DFT results

With r2SCAN, we obtain for alpha-sodium metathioantimonite(001) (8.5 Å film) an ionization energy of 4.86 eV.
With PBEsol, we obtain for a (100)-oriented surface of InMnF₃ (indium manganese fluoride) (space group Ama2) (8.1 Å film) (remark: not the ground state) an ionization energy of 5.00 eV.
With HSE06+D3, we obtain for a sheet of ZrS₂I₂ (space group P1̄) (2 layers) an ionization energy of 6.60 eV.
With BEEF-vdW, we obtain for a (010)-oriented surface of Cs₄RuO₄ (cesium ruthenium oxide) (space group C2/m) (13.2 Å film) an ionization energy of 2.89 eV.
Calculations on a sheet of WSTe (space group Pm) (2 layers) with mTASK yield an ionization energy of 4.75 eV.
With r2SCAN, we obtain for a (001)-oriented surface of CdGa₂SnO₆ (cadmium gallium tin oxide) (space group C2/c) (5.5 Å film) an ionization energy of 6.31 eV.
Calculations on a (110)-oriented surface of BeZnTe₂ (beryllium zinc telluride) (space group I4̄2d) (10.3 Å film) with PBEsol yield an ionization energy of 5.23 eV.
Calculations on the (100) surface of Hg3Zn2Te5 (space group Imm2) (6.7 Å film) with r2SCAN yield an ionization energy of 5.24 eV.
Calculations on a (010)-oriented surface of BaSrCrO₄ (barium strontium chromium oxide) (space group P2₁/m) (8.7 Å film) with HISS yield an ionization energy of 5.80 eV.
Calculations on a (110)-oriented surface of BeTlCl₃ (beryllium thallium chloride) (space group C2/m) (13.6 Å film) with PBEsol yield an ionization energy of 6.83 eV.
With HSE06, we obtain for the (10-10) surface of KYTe2 (space group R-3m) (5.1 Å film) an ionization energy of 4.36 eV.
When SnI2 (C2/m) is measured, the ionisation energy is 5.64 eV (film, UPS). Calculations on a sheet of stannous iodide (space group C2/m) (1 layer) with r²SCAN+rVV10 yield an ionization energy of 6.03 eV.